DFT results

According to PET-MAD-S 1.6 (machine-learned potential), pseudobrookite magnesium dititanate (+1% biaxial strain in the (001) plane) has a volume of 11.5 Å³ per atom. In the lab, unstrained MgTi2O5 (Cmcm) shows a volume of 11.37 Å³/atom (diffraction).
According to DFT-LDA, L21 Rh2CuSn (+2.4% biaxial strain in the (001) plane) has a volume of 14.3 Å³ per atom. In the lab, unstrained Rh2CuSn (Fm-3m) shows a volume of 14.51 Å³/atom (diffraction).
At the GGA-PBEsol level, ThCr2Si2-type LaCo2P2 (+1% biaxial strain in the (110) plane) shows a volume of 15.5 Å³ per atom.
According to GGA-PBEsol, monoclinic ordered Sn0.1Si0.4Ge0.5 in Cm (+1.6% uniaxial strain along [001]) has a volume of 22.9 Å³ per atom.
According to TPSS, trigonal TaMoN in P3m1 has a volume of 12.9 Å³ per atom. Experiment gives TaMoN (P4/nmm) a volume of 12.34 Å³/atom (diffraction).
According to GGA-PBEsol, cubic TiFe in Pm-3m (+2.4% biaxial strain in the (001) plane) has a volume of 12.9 Å³ per atom. Experimentally, unstrained TiFe (Pm-3m) has a volume of 13.18 Å³/atom (diffraction).
According to r²SCAN, tetragonal BaSrTi2O6 (BST50) in I4mm (-1.2% biaxial strain in the (001) plane) has a volume of 12.3 Å³ per atom.
At the PET-OMAD-S (machine-learned potential) level, monoclinic Ge2Bi2STe4 in Cm shows a volume of 30.3 Å³ per atom.
At the MACE-MPA-0 (machine-learned potential) level, monoclinic Ti2V2Si3Ge in Pm (-1.2% uniaxial strain along [100]) shows a volume of 14.1 Å³ per atom.
At the r2SCAN+D4 level, trigonal Mg2ZnO3 in P-3m1 (-0.8% uniaxial strain along [0001]) shows a volume of 9.3 Å³ per atom.
According to SCAN, zinc-blende titanium nitride has a volume of 12.0 Å³ per atom. In the lab, TiN (Fm-3m) shows a volume of 9.51 Å³/atom (diffraction).
According to r²SCAN, orthorhombic Ir7Pt in Cmmm has a volume of 14.4 Å³ per atom.
According to r2SCAN+D3(BJ), rhombohedral Cd5SSe2Te2 in R3m has a volume of 30.0 Å³ per atom.
According to GGA-PBE, rhombohedral Mn2FeTe3 in R32 (-2.25% biaxial strain in the (0001) plane) has a volume of 20.7 Å³ per atom.
At the r²SCAN level, Cu3Au-type MnPt3 (at 3 GPa) shows a volume of 14.8 Å³ per atom. When MnPt3 (Pm-3m) at ambient pressure is measured, the volume is 14.83 Å³/atom (diffraction).
According to r²SCAN, PbHgS2 in P-4m2 has a volume of 30.6 Å³ per atom.
At the r²SCAN level, cubic As (arsenic) in Pm-3m shows a volume of 19.8 Å³ per atom. In the lab, As (R-3m) shows a volume of 21.30 Å³/atom (4 K, diffraction).
According to GGA-PBEsol, LaKO2 in R-3m (at 10 GPa) has a volume of 19.4 Å³ per atom. In experiments on LaKO2 (R-3m) at ambient pressure, the volume is 18.49 Å³/atom (diffraction).
According to SevenNet-l3i5 (machine-learned potential), orthorhombic CoCrF4 in Cmmm has a volume of 12.6 Å³ per atom.
At the DFT-LDA level, monoclinic MnI2 (manganese iodide) in C2/m (+1.2% uniaxial strain along [010]) shows a volume of 31.0 Å³ per atom.
According to GGA-PBEsol, cubic NiW2 in Fm-3m has a volume of 15.5 Å³ per atom.
At the PET-MAD-S 1.6 (machine-learned potential) level, orthorhombic SiO2 (silica) in Pna2_1 shows a volume of 14.6 Å³ per atom. Experimentally, SiO2 (P3121) has a volume of 12.62 Å³/atom (diffraction).
According to rigid-ion Morse (force field), monoclinic ordered Mg0.5Zn0.5O in C2/m (-3.6% uniaxial strain along [100]) has a volume of 9.1 Å³ per atom.
At the LAK level, trigonal ordered Sn0.5Ge0.5C2 in P3m1 shows a volume of 11.8 Å³ per atom.